compound	symmetry	case	theory	volume [Å³/atom]	expt.
tetragonal AlGe4La2Li3	P-4m2	-	r2SCAN meta-GGA	19	-
tetragonal HfSiV	P4/nmm	-	r2SCAN meta-GGA	16	-
orthorhombic GeSi3W2	Amm2	uniaxially strained by -2.4% along [100]	PET-OMAD-S (machine-learned potential)	14	-
Zr2TiGe2	P4/mbm	-	PET-OMAD-S (machine-learned potential)	18	-
PuSi	Pnma	-	HISS	23	volume = 21.85 Å³/atom (diffraction)
K4CuAgSbBi	Cm	+1% uniaxial strain along [001]	PET-OMAD-S (machine-learned potential)	33	-
SrCaCo2In8	Pmm2	-	DFT (PBEsol)	22	-
PbTe	P63/mmc	+2% uniaxial strain along [0001]	DFT-LDA	34	unstrained PbTe (Fm-3m): volume = 29.18 Å³/atom (diffraction)